DFT results

Formula	Symmetry	Case	Theory	Remark	Calculated band-gap energy [eV]	experimental value
ordered Mg0.5Hg0.5I2	P-4m2	biaxially strained by +1.5% in the (001) plane	PBE+D3(BJ)	-	1.71	-
Sr2TiMnO6	Fm-3m	+5.4% shear strain between [001] and [110]	mBJ	doubtful	2.17	-
BaSr2Sn3O9	P4/mmm	+0.8% uniaxial strain along [110]	r2SCAN	-	1.85	-
Ge11Si3	Cm	-	PBE	-	0.40	-
t-HfO2	-	-	HSE06@PBE	-	6.33	HfO2 (phase not stated): band gap = 5.5 eV (approximate)
ordered Ge0.375Si0.625	P3m1	-	r2SCAN+rVV10	-	0.45	-
spinel CdIn2O4	Fd-3m	+2.4% biaxial strain in the (001) plane	LDA	-	0.67	-
TiMoSe2S2	P-6m2	-2% biaxial strain in the (0001) plane	LDA	-	0.00	-
Mg3ZnO4	R-3m	-	PBE+D3(BJ)	-	3.32	-
Ga4Al4As7Sb	Pm	-	LDA	-	0.23	-
4H-SnS2	-	-	GW (G0W0@PBE)	-	1.92	band gap = 2.22 eV (4-layer polytype, optical absorption)
YGe2SbTe5	P3m1	biaxially strained by -0.75% in the (0001) plane	GLLB-SC	-	0.87	-
LiAg3Cl4	P-43m	biaxially strained by -3% in the (001) plane	r2SCAN	-	2.29	-
WHfS4	P-3m1	-	r2SCAN	-	0.00	-
AgLaNb2O7	I-4m2	external pressure of 7.5 GPa	B3LYP	-	2.16	-
MoFe	Cmmm	-	PBE	-	0.00	-